HfZr₄BN₄ (Cm) by PET-MAD-S 1.6 (machine-learned potential) -> Hill shear modulus 152.1 GPa, polycrystalline Young's modulus (Hill) 370.9 GPa, maximum phonon frequency at Γ (simulation cell) 622.5 cm⁻¹, energy relative to the composition-weighted average of Hf₅BN₄ and Zr₅BN₄ in their I4/m forms -5.568 meV atom⁻¹, ν_VRH 0.219, longitudinal wave velocity of the polycrystalline aggregate 7.237 km s⁻¹
HfLiAu3Hg (Cm) by MACE-MPA-0 (machine-learned potential) -> Hill shear modulus 22.84 GPa, polycrystalline Young's modulus (Hill) 62.44 GPa, maximum phonon frequency at Γ (simulation cell) 352.4 cm⁻¹, ν_VRH 0.367, longitudinal wave velocity of the polycrystalline aggregate 2.738 km s⁻¹, speed of sound (shear waves, polycrystal) 1.255 km s⁻¹
Co₂In₃ (P3̄m1) by PET-OMat-S (machine-learned potential) -> Hill shear modulus 47.18 GPa, polycrystalline Young's modulus (Hill) 121.8 GPa, c11 153.5 GPa, c12 74.51 GPa, c13 55.94 GPa, c33 194.4 GPa
zinc-blende AlSb by optB88-vdW -> Hill shear modulus 28.21 GPa, polycrystalline Young's modulus (Hill) 70.79 GPa, c11 74.13 GPa, c12 35.06 GPa, c44 36.09 GPa, ν_VRH 0.255; vs measured: shear modulus 31.1 GPa (zincblende, isotropic polycrystal average), Young's modulus 83 GPa (polycrystal, 298 K), C11 89.39 GPa (sphalerite, 300 K, ultrasonic wave propagation), C12 44.27 GPa (single crystal, 300 K), C44 41.6 GPa (cubic ZnS structure), Poisson's ratio 0.268 (isotropic average of measured elastic constants)
NiCuF₆ (R3̄) by PET-OMat-S (machine-learned potential) -> Hill shear modulus 35.47 GPa, polycrystalline Young's modulus (Hill) 81.92 GPa, c11 75.31 GPa, c12 -4.83 GPa, c13 35.81 GPa, c33 110.8 GPa
ordered AlP₀.₅Sb₀.₅ (Pmn2₁) by vdW-DF2 -> Hill shear modulus 35.22 GPa, polycrystalline Young's modulus (Hill) 86.64 GPa, ν_VRH 0.230, estimated Vickers hardness (empirical correlation) 5.318 GPa, longitudinal wave velocity of the polycrystalline aggregate 5.562 km s⁻¹, speed of sound (shear waves, polycrystal) 3.293 km s⁻¹
BiAl₃O₆ (C2) by PBEsol -> Hill shear modulus 33.69 GPa, polycrystalline Young's modulus (Hill) 87.20 GPa, maximum phonon frequency at Γ (simulation cell) 894.8 cm⁻¹, ν_VRH 0.294, longitudinal wave velocity of the polycrystalline aggregate 4.991 km s⁻¹, speed of sound (shear waves, polycrystal) 2.696 km s⁻¹
V₄Ni₂P₃ (Amm2) by MACE-MPA-0 (machine-learned potential) -> Hill shear modulus 94.73 GPa, polycrystalline Young's modulus (Hill) 243.8 GPa, ν_VRH 0.287, longitudinal wave velocity of the polycrystalline aggregate 7.029 km s⁻¹, speed of sound (shear waves, polycrystal) 3.844 km s⁻¹, Debye temperature Θ_D from the average sound velocity 558.7 K
Ca3STe2 (P63/mmc) by PET-OMat-S (machine-learned potential) -> Hill shear modulus 21.79 GPa, polycrystalline Young's modulus (Hill) 55.57 GPa, c11 68.65 GPa, c12 26.70 GPa, c13 23.99 GPa, c33 85.08 GPa
Ir₂PdNi (R3̄m) by MACE-MPA-0 (machine-learned potential) -> Hill shear modulus 122.7 GPa, polycrystalline Young's modulus (Hill) 321.9 GPa, c11 505.0 GPa, c12 220.0 GPa, c13 168.0 GPa, c33 459.8 GPa
Ba2NiF6 (P-3m1) by HSE06 -> Hill shear modulus 32.73 GPa, polycrystalline Young's modulus (Hill) 85.52 GPa, c11 120.6 GPa, c12 48.26 GPa, c13 53.32 GPa, c33 111.5 GPa
HfS2 (Fd-3m) by r2SCAN -> Hill shear modulus 33.80 GPa, polycrystalline Young's modulus (Hill) 82.57 GPa, c11 81.42 GPa, c12 33.42 GPa, c44 42.51 GPa, ν_VRH 0.222